{"formula": "InGaO3", "sg": "R3c", "experiment": "InGaO3 (β-Ga2O3 type, C2/m): band gap 3.3 eV (approximate)", "xc": "HSE06@PBE", "calculated lowest direct bandgap [eV]": 3.346}
{"formula": "SrCaTi2O6", "sg": "P4/mmm", "xc": "r²SCAN", "calculated lowest direct bandgap [eV]": 2.305}
{"formula": "RbCd2AsS", "sg": "I-4m2", "xc": "mBJ", "calculated lowest direct bandgap [eV]": 0.844}
{"formula": "La2CdS4", "sg": "Fd-3m", "experiment": "La2CdS4 (Th3P4 type, I-43d): band gap 2.6 eV", "xc": "HSE06", "calculated lowest direct bandgap [eV]": 2.026}
{"formula": "Cs2SnBr3I3", "sg": "Fmm2", "case": "shear strain of +4.5% between the [001] and [010] directions", "experiment": "unstrained Cs2SnBr3I3 (cubic, Fm-3m): band gap 1.43 eV", "xc": "HSE06@PBE", "calculated lowest direct bandgap [eV]": 1.075}
{"formula": "MgCdZn2Te4", "sg": "Cm", "case": "+0.75% biaxial strain in the (001) plane", "xc": "PBE+D3(BJ)", "calculated lowest direct bandgap [eV]": 1.448}
{"formula": "high quartz (SiO2)", "case": "(0001) plane strained biaxially by +1%", "experiment": "unstrained SiO2 (P42/mnm): optical gap 8.75 eV (single crystal, 290 K, optical absorption threshold)", "xc": "PBEsol", "calculated lowest direct bandgap [eV]": 5.773}
{"formula": "TiC", "sg": "P63mc", "case": "same cell size and shape as SnC", "xc": "PBEsol", "calculated lowest direct bandgap [eV]": 1.103}
{"formula": "InGa2Al3N6", "sg": "Cm", "case": "(010) plane strained biaxially by -2.4%", "xc": "PBE+D3", "calculated lowest direct bandgap [eV]": 2.347}
{"formula": "Zr3SnO8", "sg": "Immm", "xc": "HSE06", "calculated lowest direct bandgap [eV]": 4.238}
{"formula": "CuPt-ordered GaAlAs2", "xc": "GW (G₀W₀@PBE)", "calculated lowest direct bandgap [eV]": 1.680}
{"formula": "Al4P3As", "sg": "Amm2", "case": "+2.4% [010] uniaxial strain, lateral dimensions fixed", "xc": "PBEsol", "calculated lowest direct bandgap [eV]": 1.217}
{"formula": "α-Ca2SiO4", "sg": "P-3m1", "xc": "HSE06@PBE", "calculated lowest direct bandgap [eV]": 5.982}
{"formula": "Cs2ClBr", "sg": "P4/mmm", "case": "(001) plane strained biaxially by +1.2%", "xc": "PBE+D3(BJ)", "calculated lowest direct bandgap [eV]": 4.611}
{"formula": "In2GaS3", "case": "sheet", "xc": "HSE06@PBE", "calculated lowest direct bandgap [eV]": 2.960}
{"formula": "La5AlO9", "sg": "P3m1", "xc": "HSE06@PBE", "calculated lowest direct bandgap [eV]": 4.263}
{"formula": "LuTaO4", "sg": "P-4m2", "xc": "GW (G₀W₀@PBE)", "remark": "doubtful: the result may have an error that comes from the set-up or the analysis", "calculated lowest direct bandgap [eV]": 2.303}
{"formula": "WSSe", "case": "sheet", "xc": "HSE06", "calculated lowest direct bandgap [eV]": 2.378}
{"formula": "GaP", "sg": "P63/mmc", "experiment": "GaP (F-43m): smallest direct gap 2.88 eV", "xc": "LDA", "calculated lowest direct bandgap [eV]": 0.654}
{"formula": "BaSr2P2O8", "sg": "R-3m", "case": "+4.5% biaxial strain parallel to (0001), zero out-of-plane strain", "xc": "PBE", "calculated lowest direct bandgap [eV]": 4.902}
{"formula": "wurtzite MgSe", "sg": "P63mc", "case": "+4.5% biaxial strain in the (11-20) plane, other dimensions held", "experiment": "unstrained MgSe (zinc blende, F-43m): band gap 4.05 eV (300 K)", "xc": "HSE03", "calculated lowest direct bandgap [eV]": 2.983}
{"formula": "Li6Hf2O7", "sg": "C2/c", "case": "+3% biaxial strain in the (001) plane", "xc": "HSE06@PBE", "calculated lowest direct bandgap [eV]": 5.835}
{"formula": "Sn2SSe", "case": "sheet", "xc": "HSE06@PBE", "calculated lowest direct bandgap [eV]": 1.385}
{"formula": "Ge4SSe2Te", "sg": "Pm", "case": "+1% biaxial strain in the (001) plane", "xc": "GW (G₀W₀@PBE)", "calculated lowest direct bandgap [eV]": 1.018}